Calculated properties

With MACE-MPA-0 (machine-learned potential), we obtain for tantalum chromium carbide (TaCrC2) in P-6m2 a volume of 11.6 Å³ per atom.
With PBE, we obtain for hafnium tungsten nitride (HfWN2) in P-6m2 (P-6m2 order with 25% unlike pairs) a lattice constant a of 2.946 Å, a lattice constant c of 5.917 Å, a density of 14.57 g/cm³ and a mean distance to the nearest neighbour of 2.209 Å.
With PBE, we obtain for L10 InMg (+2% biaxial strain in the (110) plane) a lowest optical phonon at the zone centre (negative if imaginary) of 106.5 cm⁻¹.
Calculations on the Mn-Fe-Co compound Mn2FeCo in P4mm (-1.5% biaxial strain in the (110) plane) with MEAM (force field) yield an energy relative to the unstrained cell of 5.298 meV/atom and a mean in-plane stress, positive in tension of -4.929 GPa.
Calculations on sodium calcium chromium fluoride (Na2CaCrF7) in Ima2 with r²SCAN yield a net magnetic moment of 0.27 μB per atom.
With PBE, we obtain for ZrO2 in Pca21 (-0.8% uniaxial strain along [001]) a lattice constant a of 5.333 Å, a lattice constant b of 5.112 Å, a lattice constant c of 5.089 Å, a density of 5.899 g/cm³, a mean distance to the nearest neighbour of 2.077 Å and a shortest distance from Zr to its first shell of neighbours of 2.047 Å. Experimentally, ZrO2 (Pca21) has a = 5.26, b = 5.068, c = 5.077 Å (diffraction, on the paper's own axes). Experimentally, unstrained ZrO2 (phase not stated) has a density of 6.1 g/cm³ (ceramic, hot isostatically pressed).
Calculations on silicon(IV) oxide in Cc with r²SCAN (remark: doubtful) yield a hole mass (harmonic mean over directions) of 2.507 m_e.
With PBEsol, we obtain for the Co-Pt-Ni compound Co2PtNi2 in R3m a volume of 11.6 Å³ per atom.
Calculations on L12 Pd3Sn in Pm-3m (+0.5% uniaxial strain along [111]) with PBE yield an energy relative to the unstrained cell of 0.230 meV/atom and a uniaxial stress, positive in tension of 0.876 GPa.
Calculations on tetragonal lanthanum oxide fluoride (-1.2% uniaxial strain along [110]) with PBEsol yield a lowest optical phonon at the zone centre (negative if imaginary) of 124.3 cm⁻¹, a mean electronic relative permittivity of 3.648 and a long-wavelength refractive index (mean over directions) of 1.910.
Calculations on titanium disulphide in P-3m1 (+3% biaxial strain in the (0001) plane, other dimensions held) with LDA yield a lowest optical phonon at the zone centre (negative if imaginary) of 143.2 cm⁻¹.
Calculations on wurtzite InP in P63mc (+3% uniaxial strain along [0001]) with r²SCAN yield a hole mass (harmonic mean over directions) of 0.180 m_e, an energy relative to the unstrained cell of 8.532 meV/atom and a uniaxial stress, positive in tension of 3.522 GPa. As measured, InP (P63mc) has a hole mass of 0.25 m_e (nanostructure, in the basal plane, magneto-photoluminescence up to 29 T).
With PET-MAD-S 1.6 (machine-learned potential), we obtain for Li2GeMoSe6 in R-3 a lowest optical phonon at the zone centre (negative if imaginary) of -125.1 cm⁻¹.
With PBE, we obtain for CuCr2Se4 in Fd-3m (+1.6% uniaxial strain along [001]) a density of states within about 0.4 eV of the Fermi level of 0.344 states/eV per atom, a spin polarisation near the Fermi level of 66.59 % and a largest spin moment on one atom of 2.614 μB. Measurements on unstrained CuCr2Se4 (spinel, Fd-3m) find an ordered moment of 2.8079 μB (for Cr, 4.2 K, B site).
With rev-vdW-DF2, we obtain for CaPb2 in P63/mmc (on the lattice of CaIn2) a density of states within about 0.4 eV of the Fermi level of 0.463 states/eV per atom.
With PET-OMAD-S (machine-learned potential), we obtain for Ba2ZrS4 in I4/mmm (+1% biaxial strain in the (001) plane) a volume of 27.5 Å³ per atom.
With PBE, we obtain for a sheet of CaZnCl4 (+3% biaxial strain in its plane) a computed smallest direct gap of 4.050 eV.
Calculations on the Mn-Fe-Ni compound MnFe2Ni3 in P4/mmm (-0.5% biaxial strain in the (001) plane) with LDA yield a volume of 10.1 Å³ per atom.
Calculations on PbZnSe2 in R-3m (at 1 GPa) with optB88-vdW yield a computed band gap of 0.00 eV.
With PET-OMat-S+D3(BJ) (machine-learned potential), we obtain for Al5P4As in Imm2 a volume of 20.7 Å³ per atom.
With HSE06@PBE, we obtain for BaPbSn2O6 in Amm2 (-4.5% biaxial strain in the (100) plane, other dimensions held) a computed smallest direct gap of 4.689 eV.
Calculations on the Pt-Al compound PtAl3 in P4/mmm (on the lattice of CuAl3) with PBE yield a mean distance to the nearest neighbour of 2.702 Å and a mean distance from the Pt site to its 12 nearest neighbours of 2.713 Å.
With MACE-MPA-0 (machine-learned potential), we obtain for NiCo5Pd2 in P3m1 (-3% biaxial strain in the (0001) plane) an energy relative to the unstrained cell of 29.81 meV/atom and a mean in-plane stress, positive in tension of -13.87 GPa.
Calculations on the Ti-W-Ir-Cu compound Ti3WIrCu5 in Amm2 (at 8 GPa) with LDA yield a computed band gap of 0.00 eV.
Calculations on lanthanum yttrium scandium oxide (LaY2ScO6) in P3m1 with revPBE (remark: doubtful: it includes the strain energy of another functional's geometry) yield a formation energy of -3.24 eV per atom.
With PBEsol, we obtain for rock salt vanadium(IV) carbide in Fm-3m a density of states within about 0.2 eV of the Fermi level of 0.544 states/eV per atom, a mean Fermi velocity of 4.790 10⁵ m/s, a shear modulus (Hill average) of 226.1 GPa, a Young's modulus (Hill average) of 551.9 GPa, an elastic constant C11 of 703.9 GPa and an elastic constant C12 of 142.2 GPa. As measured, it has a shear modulus of 159 GPa and a Young's modulus of 430 GPa (polycrystal, ultrasonic).
With r²SCAN, we obtain for AsOSbZn in P4/nmm (at 12 GPa) a lattice constant a of 3.782 Å, a lattice constant c of 8.500 Å, a density of 7.594 g/cm³, a mean distance to the nearest neighbour of 2.351 Å, a shortest distance from O to its first shell of neighbours of 2.227 Å and a longest distance from O to its first shell of neighbours of 2.227 Å.
Calculations on calcium strontium titanium oxide (CaSrTi2O6) in Pmm2 with PBE yield a computed band gap of 2.07 eV.
With MACE-MPA-0 (machine-learned potential), we obtain for Al4NP3 in Amm2 an elastic Debye temperature of 535.5 K.
Calculations on trigonal tellurium (+0.5% biaxial strain in the (10-10) plane) with SevenNet-0+D3(BJ) (machine-learned potential) (remark: doubtful) yield an energy relative to the unstrained cell of 0.072 meV/atom and a mean in-plane stress, positive in tension of 0.070 GPa.
Calculations on pyrochlore yttrium hafnate (+1% uniaxial strain along [001]) with r²SCAN yield a density of 7.522 g/cm³, a mean distance to the nearest neighbour of 2.116 Å, a shortest distance from O to its first shell of neighbours of 2.059 Å, a longest distance from O to its first shell of neighbours of 2.263 Å and a mean transverse strain of -0.249 %.
With PBE, we obtain for copper cobalt tin telluride (Cu2CoSnTe4) in C2 a mean distance from the Te site to its 4 nearest neighbours of 2.647 Å.